DFT results

[DFT (PBEsol)] 2H-silicon carbide [P6_3mc], (10-10) slab, H-capped slab of thickness 8.0 Å: VBM depth below vacuum = 4.97 eV
[r2SCAN+rVV10] TiSiO4 [Cmmm], (100) surface, 12.6 Å film: VBM depth below vacuum = 8.01 eV
[DFT (PBEsol)] InGaAlAs3 [Imm2], (010) surface, 8.3 Å film: VBM depth below vacuum = 5.04 eV
[PBE0@PBE] indium antimonide (InSb), (110) film, ~11 Å thick, outermost Sb replaced by As: VBM depth below vacuum = 5.25 eV
[hybrid DFT (HSE06)] C, F substituting for C in a sheet, 1 in 32: VBM depth below vacuum = 4.64 eV
[DFT (PBE)] orthorhombic MgSiN2 [Pna21], (100) surface, 10.6 Å film: VBM depth below vacuum = 4.76 eV
[rSCAN] gallium telluride (GaTe) [R3m], sheet, layer count 2: VBM depth below vacuum = 5.19 eV; vs expt.: GaTe (C2/m): ionisation energy = 4.95 eV
[DFT (PBEsol)] Ba1 C1 Cl1 N1 S1 [P2_1/m], (010) slab, 6.9 Å thick: VBM depth below vacuum = 5.42 eV
[DFT-LDA] indium monosulfide (InS) [P6_3/mmc], sheet, layer count 2: VBM depth below vacuum = 6.30 eV
[hybrid DFT (HSE06)] tungsten diselenide (WSe2), Ga-for-W substitution in a sheet, substitution level 1/12 (remark: doubtful: the run may have ended in a false, metastable or unconverged electronic or spin state): VBM depth below vacuum = 5.26 eV
[rVV10] orthorhombic tin selenide [Pnma], sheet, layer count 2: VBM depth below vacuum = 4.56 eV; vs expt.: SnSe (orthorhombic (GeS-type, Pnma)): ionisation energy = 4.92 eV ((100) face, XPS secondary cut-off)
[PBEsol0] Mg2 O3 Zn1 [Immm], (010) slab, 8.6 Å thick: VBM depth below vacuum = 6.42 eV